First-principles data

We ran DFT-HSE06 on monoclinic K2ThAu2Te4 (space group C2/m) and found that its computed direct band gap is 1.410 eV.
We ran DFT-r2SCAN on a (100)-oriented surface of monoclinic Cs5F4Cl (space group C2/m) (thickness t = 12.5 Å) (remark: doubtful) and found that its computed direct band gap is 4.645 eV.
We ran evGW0@PBEsol on tetragonal ordered Cs0.5Li0.5I (space group P4/nmm) and found that its computed direct band gap is 5.825 eV.
When a (010)-oriented surface of monoclinic lanthanum aluminium oxide (space group C2/c) (thickness t = 9.8 Å) is calculated with TM, the computed direct band gap is 2.813 eV. Measurements on bulk LaAlO3 (perovskite, R-3c) find a band gap of 5.6 eV.
We ran DFT-HSE06 on a (100)-oriented surface of orthorhombic ordered InP0.2As0.8 (space group Imm2) (thickness t = 8.6 Å) and found that its computed direct band gap is 1.564 eV.
When a (010)-oriented surface of orthorhombic SnPtO4 (space group Cmmm) (thickness t = 9.9 Å) is calculated with HISS+SOC, the computed direct band gap is 1.398 eV.
We ran HISS on monoclinic K2CdSnS4 (space group C2) and found that its computed direct band gap is 3.495 eV.
We ran DFT-HSE06 on a (001)-oriented surface of cubic titanium(IV) selenide (space group Fd-3m) (thickness t = 12.6 Å) and found that its computed direct band gap is 0.237 eV. In experiments on TiSe2 (P-3c1), the band gap is 0.15 eV (film, 1 layer, 10 K, ARPES).
We ran DFT-HSE06 on a (001)-oriented surface of tetragonal Li2Cu2TiS4 (space group I-42m) (thickness t = 5.6 Å) and found that its computed direct band gap is 3.115 eV.
We ran DFT-HSE06 on a (010)-oriented surface of orthorhombic ordered K0.6Na0.4I (space group Immm) (thickness t = 10.3 Å) and found that its computed direct band gap is 4.792 eV.
We ran DFT-HSE06 on a (110)-oriented surface of orthorhombic AgHS (space group Ama2) (thickness t = 4.3 Å) and found that its computed direct band gap is 3.907 eV.
When a sheet of TlOCl (space group Pmmn) (2 layers) is calculated with HSEsol, the computed direct band gap is 2.446 eV.
We ran HSE06+D3(BJ) on a sheet of Hf4Se5Te3 (space group Pm) (2 layers) and found that its computed direct band gap is 0.593 eV.
When a (001)-oriented surface of monoclinic K2TeBr4I2 (space group C2/m) (thickness t = 19.3 Å) is calculated with DFT-r2SCAN, the computed direct band gap is 2.140 eV.
We ran HISS on a nanosheet of monoclinic ordered WS1.5Te0.5 (space group Cm) (layer count 1) and found that its computed direct band gap is 2.171 eV.
When a (010)-oriented surface of orthorhombic ordered Cd0.75Hg0.25Se (space group Pmn2_1) (thickness t = 14.9 Å) is calculated with vdW-DF2, the computed direct band gap is 0.573 eV.
When a (010)-oriented surface of rhombohedral CsPbAs (space group R3m) (thickness t = 15.3 Å) is calculated with DFT-PBEsol, the computed direct band gap is 0.645 eV.
We ran DFT-HSE06 on a (010)-oriented surface of orthorhombic ScTaCo2Bi2 (space group Pmn2_1) (thickness t = 8.6 Å) and found that its computed direct band gap is 0.556 eV.
When a nanosheet of orthorhombic ordered W0.5Mo0.5Te2 (space group Cmm2) (2-layer) is calculated with rVV10, the computed direct band gap is 1.000 eV.
We ran DFT-HSE06 on a (001)-oriented surface of pyrite-type SiN2 (thickness t = 8.9 Å) and found that its computed direct band gap is 4.813 eV.
When a nanosheet of γ-indium(II) selenide (layer count 1) is calculated with GW (G₀W₀@r2SCAN), the computed direct band gap is 3.184 eV. Experimentally, bulk InSe (rhombohedral, R3m) has a smallest direct gap of 1.35 eV.
When monoclinic GaAl4PAs4 (space group Cm) is calculated with DFT-HSE06, the computed direct band gap is 2.079 eV.
When a (110) thin film of radium telluride (with a thickness of about 13 Å) is calculated with HSE03, the computed direct band gap is 1.848 eV.
We ran HSE06+D3(BJ) on a nanosheet of rhombohedral VSe2H (space group R3m) (2-layer) and found that its computed direct band gap is 2.557 eV.
When a (010)-oriented surface of orthorhombic La2OS2 (space group Cmc2_1) (thickness t = 22.9 Å) is calculated with HISS+SOC, the computed direct band gap is 3.356 eV.
We ran MS1 on a (010)-oriented surface of monoclinic scandium sesquitelluride (space group P2_1/m) (thickness t = 4.1 Å) and found that its computed direct band gap is 1.671 eV.
We ran DFT-PBEsol on a (010)-oriented surface of orthorhombic Sc2InN3 (space group Pmmn) (thickness t = 9.1 Å) and found that its computed direct band gap is 1.346 eV.
When the (11-20) surface of Li2CaAg2P2 (space group R-3m) (10.6 Å film) is calculated with DFT-HSE06, the computed direct band gap is 0.680 eV.
We ran DFT-HSE06 on monoclinic BeTlCl3 (space group C2/m) and found that its computed direct band gap is 5.377 eV.
We ran DFT-HSE06 on a (100) thin film of BaMgAsF (thickness ≈ 11 Å, indices referred to the ordered cell, Sb substituted for the outermost As) and found that its computed direct band gap is 1.262 eV.
We ran HISS on a nanosheet of rhombohedral lithium hexachlorohafnate (space group R-3) (2-layer) and found that its computed direct band gap is 6.449 eV.
We ran r2SCAN+rVV10 on a (11-20)-oriented surface of rhombohedral CdHg2Zn2Se5 (space group R3m) (thickness t = 8.4 Å) and found that its computed direct band gap is 1.427 eV.